Sc<sub>3</sub>MgGa (space group Cmcm, No. 63) | r2SCAN meta-GGA | shear modulus of elasticity: 37.9 GPa | Young's modulus: 95.0 GPa | Poisson's ratio: 0.25 | mass per unit volume: 3.56 g/cm³ | incompressibility K: 64.5 GPa | A^U: 3.4
Ba2AuZnSn2 (space group P-6m2, #187) | r2SCAN meta-GGA | plasma frequency: 2.98 eV | root-mean-square Fermi velocity: 4.44 ×10⁵ m/s | electrical resistivity times electron MFP: 33.0 ×10⁻¹⁶ Ω m² | ħω_p,min: 0.46 eV | plasma frequency along the direction where it is highest: 3.64 eV | figure of merit ρλ along the optimal transport axis: 22.7 ×10⁻¹⁶ Ω m²
CaTeO<sub>4</sub> (space group P2<sub>1</sub>/c, No. 14) | r2SCAN meta-GGA | volume: 13 Å3/atom [experiment: CaTeO4 (Pna21): volume = 16.87 Å³/atom (293 K, diffraction)]
Fr2LiCeI6 (space group Fm-3m) | r2SCAN+U | valence band edge splitting ΔE<sub>v</sub> between spin channels: 0.43 eV | width of the fully spin-polarized energy window above the CBM: 0.91 eV
Sr3Pd3Sn (space group Cmcm) | r2SCAN meta-GGA | Pd–Sn nearest-neighbor distance: 2.73 Å | d<sub>NN</sub>(Pd–Pd): 2.75 Å | Sr–Pd nearest-neighbor distance: 3.16 Å
Ba<sub>5</sub>V<sub>3</sub>O<sub>12</sub>Cl (space group P6<sub>3</sub>/m, No. 176) | r2SCAN meta-GGA | V–O nearest-neighbor distance: 1.70 Å | Ba–O nearest-neighbor distance: 2.60 Å | Ba–Cl nearest-neighbor distance: 3.30 Å
Y<sub>4</sub>SnC<sub>2</sub>Bi (space group P-6m2, No. 187) | r2SCAN meta-GGA | volume: 23 Å3/atom
HfTi3N4 (space group Cmmm) | r2SCAN meta-GGA | C11: 531 GPa | C12: 130 GPa | C13: 194 GPa | C22: 601 GPa | C23: 133 GPa | C33: 524 GPa
Ba<sub>3</sub>SnAs<sub>4</sub> (space group Pnma, No. 62) | r2SCAN+rVV10 shifted to the HSE06 gap | RI (long-wavelength limit): 3.50 | electronic part of the relative permittivity (ε<sub>el</sub>): 12.2 | index of refraction n for 589 nm light: 3.45 | long-wavelength Δn: 0.656 | birefringence (λ = 589 nm): 1.379 | direct optical absorption onset E<sub>onset</sub> at 1 μm⁻¹: 1.22 eV
Cs3TlCl6 (space group P21/c) | r2SCAN+rVV10 | electron effective mass for density of states calculations: 1.8 m_e | effective density of states for electrons at T = 300 K: 6.2e+19 per cm³ | gap to the next-higher conduction band: 0.00 eV | m<sub>h</sub>*: 6.2 m_e | density of states effective mass of holes: 12 m_e | hole effective density of states (Nv) at 300 K: 1.1e+21 per cm³
Hf3Sn2S8 (space group C2/m) | r2SCAN + SOC | SOC-induced valence-band spin splitting: 0.00 meV | spin-splitting coefficient α<sub>VB</sub>: 0.00 eV Å | spin splitting Δ<sub>CB</sub>: 0.00 meV | SOC-induced spin-splitting parameter α (conduction band): 0.00 eV Å
C<sub>16</sub>H<sub>20</sub>O (space group P2<sub>1</sub>, No. 4) | r2SCAN+rVV10 | conduction-band effective mass along b: 1.3 m_e | effective mass m<sub>n</sub>* for electrons 4° away from [101]: 22 m_e | effective mass m<sub>n</sub>* for electrons 6° away from [10−1]: 27 m_e